Simulation summary

compound & symmetry & method & remark & calculated VBM–CBM gap [eV] & experiment \\
\hline
CuFe$_{2}$NaS$_{4}$ & P-1, No. 2 & DFT (r2SCAN) & - & 0.91 & - \\
CaN$_{3}$SnY & P3m1, No. 156 & hybrid DFT (HSE06) & - & 2.69 & - \\
ZnTiN2 & I-42d & hybrid DFT (HSE06) & - & 2.74 & - \\
AlBe$_{2}$Cl$_{2}$F$_{5}$ & C2/m, No. 12 & hybrid DFT (HSE06) & - & 7.86 & - \\
Ba$_{3}$Cl$_{4}$Cs$_{2}$Si & Immm, No. 71 & HSEsol & - & 0.44 & - \\
BiCdO2I & P4mm & G0W0 with spin-orbit coupling & - & 2.84 & BiCdO2I (alloy, I4/mmm): band gap 2.52 eV (nanostructure, optical absorption edge) \\
Ba$_{2}$NaO$_{6}$Re & Fm-3m, No. 225 & hybrid DFT (HSE06) & - & 3.30 & - \\
YAcO2Cl2 & Imma & DFT (r2SCAN) & - & 5.35 & - \\
Ba$_{3}$Ni$_{2}$O$_{12}$P$_{2}$ & R-3m, No. 166 & r²SCAN+U & - & 0.00 & - \\
Hf2ZrN4 & Cmcm & hybrid DFT (HSE06) & - & 0.71 & - \\
Li2CO3 & P63/mcm & PBE0 & - & 6.65 & Li2CO3 (C2/c): optical gap 7.5 eV (roughly, between 7.1 and 7.6 eV by the onset's assumed shape, at 295 K, by reflection electron energy loss spectroscopy) \\
Br$_{2}$Se$_{3}$ & C2/m, No. 12 & hybrid DFT (HSE06) & - & 2.24 & - \\
DyCuS2 & Pnma & r²SCANh & 4f levels left out & 2.54 & - \\
Cs2PoCl6 & Fm-3m & hybrid DFT (HSE06) & - & 4.03 & - \\
Ga$_{2}$Mn$_{6}$Pt$_{7}$ & I4mm, No. 107 & DFT (r2SCAN) & - & 0.00 & - \\
PbSnO3 & P-31c & hybrid DFT (HSE06) & - & 4.18 & PbSnO3 (Fd-3m): band gap 2.8 eV (powder, UV-vis diffuse reflectance) \\